With DFT (r2SCAN), we obtain for alpha-BaTi(PO4)2 an average volume per atom of 13.9 Å³ per atom.

With DFT (r2SCAN), we obtain for Mg2Si (Fm-3m) a magnetization M of 0.00 μB/atom.

Calculations on orthorhombic Mo2B (Cmcm) with DFT (r2SCAN) yield an average volume per atom of 12.1 Å³ per atom. In experiments on Mo2B (I4/mcm), the volume is 12.15 Å³/atom (diffraction).

With the study of doping limits (r2SCAN, against HSE06's band edges), we obtain for monoclinic ZrSnO4 (P2/c) a p-type doping limit relative to the valence band maximum of 1.27 eV and an n-type Fermi-level pinning position below the conduction band edge of 0.49 eV.

With RPBE, we obtain for a (10-12)-oriented surface of trigonal YHf2N3 (P-3m1) an E_ads(H) from RPBE of -0.42 eV, an E_ads(N) from RPBE of 0.73 eV and a ΔE_H* − ΔE_N* (RPBE) of -1.144 eV.

Calculations on sinoite (Si2ON2) with the study of doping limits (r2SCAN+rVV10, against HSE06's band edges) yield an n-type Fermi-level pinning position below the conduction band edge of 1.40 eV and a p-type doping limit relative to the valence band maximum of 1.44 eV.

With DFT (r2SCAN), we obtain for triclinic K4HfO4 (P-1) a density of 3.63 g/cc, a formation energy ΔEcp relative to the most competing phases of -72 meV atom⁻¹ and a cohesive energy (E_coh) of 4.62 eV/atom.

Calculations on a neutral Se vacancy in Sb2AsSe2 (C2/m) (Se-rich) with DFT (r2SCAN) yield an energy of formation of 1.34 eV.

Calculations on hexagonal Mg2Rh3Si (P63/mmc) with DFT (r2SCAN) yield a modulus of rigidity (G) of 65 GPa and a Young's modulus E of 172 GPa.

With DFT (r2SCAN), we obtain for Na5AgGe2S7 (C2/c) a density of 2.94 g/cc, a formation energy ΔEcp relative to the most competing phases of -5 meV atom⁻¹ and a cohesive energy (E_coh) of 3.41 eV/atom. As measured, Na5AgGe2S7 (monoclinic) has a density of 2.912 g/cm³ (calculated from X-ray cell).

With DFT (r2SCAN), we obtain for a (130)-oriented surface of orthorhombic Pd3Pt2Sb (Cmmm) a surface energy γ of 1.45 J/m2.

Calculations on alpha-GeTe (R3m) with r2SCAN+rVV10 yield an average volume per atom of 27.2 Å³ per atom. When GeTe (Fm-3m) is measured, the volume is 27.16 Å³/atom (diffraction).

Calculations on monoclinic CaLaMgTaO6 (P21) with the study of doping limits (r2SCAN+rVV10, against HSE06's band edges) yield a p-type doping limit relative to the valence band maximum of 2.08 eV and an n-type Fermi-level pinning position below the conduction band edge of 1.19 eV.

Calculations on orthorhombic SnO (Cmcm) with r2SCAN+rVV10 yield an average volume per atom of 18.0 Å³ per atom. Measurements on SnO (P4/nmm) find a volume of 17.46 Å³/atom (diffraction).

Calculations on a (01-14)-oriented surface of trigonal Ge2P2Se5 (P-3m1) with r2SCAN+rVV10 (remark: perhaps lowered by a distortion) yield a surface energy γ of 0.24 J/m2.

Calculations on a neutral O vacancy in ZnMnO3 (R3c) (O-rich) with DFT (r2SCAN) yield an energy of formation of 2.87 eV.